{"compound": "Te4As3PI4", "space_group": "P3m1", "method": "ωB97X", "computed Eg^dir [eV]": 4.872}
{"compound": "La2SH4", "space_group": "R-3m", "method": "HSE06", "computed Eg^dir [eV]": 2.922, "directionally averaged hole effective mass (harmonic mean) [m0]": 0.301}
{"compound": "AgTe2Y", "space_group": "P-3m1", "method": "PBEsol", "computed Eg^dir [eV]": 0.864}
{"compound": "AlAs3Ga3P", "space_group": "Pmm2", "system": "+0.5% biaxial strain in the (001) plane", "method": "HSE06", "computed Eg^dir [eV]": 1.897}
{"compound": "Rb2MgGeTe4", "space_group": "I-42m", "method": "GLLB-SC", "computed Eg^dir [eV]": 1.898}
{"compound": "BGa3P4", "space_group": "P-4m2", "method": "HSE06", "computed Eg^dir [eV]": 1.411}
{"compound": "tetragonal perovskite O3PbTi", "system": "+2.4% shear strain between [100] and [001]", "method": "HSE06", "computed Eg^dir [eV]": 3.884}
{"compound": "NaGeAs", "space_group": "P63mc", "system": "on the lattice of NaGeP", "method": "HSE06", "computed Eg^dir [eV]": 2.018}
{"compound": "orthorhombic LaO3Sc", "space_group": "Pnma", "system": "+1.2% uniaxial strain along [010]", "method": "GW (G0W0@r2SCAN)", "computed Eg^dir [eV]": 6.595, "measured": "unstrained LaO3Sc (Pnma): band gap 6.0 eV (onset of optical conductivity)"}
{"compound": "CdTe3Zn2", "space_group": "P3m1", "method": "HSE06", "computed Eg^dir [eV]": 1.748}
{"compound": "AlB4N5", "space_group": "I-4m2", "system": "-1% uniaxial strain along [110]", "method": "GW (G0W0@r2SCAN)", "computed Eg^dir [eV]": 5.356}
{"compound": "beta-cristobalite O2Si", "space_group": "I-42d", "system": "+1.5% shear strain between [110] and [001]", "method": "r2SCAN", "computed Eg^dir [eV]": 6.518, "measured": "unstrained O2Si (P42/mnm): optical gap 8.75 eV (single crystal, 290 K, optical absorption threshold)"}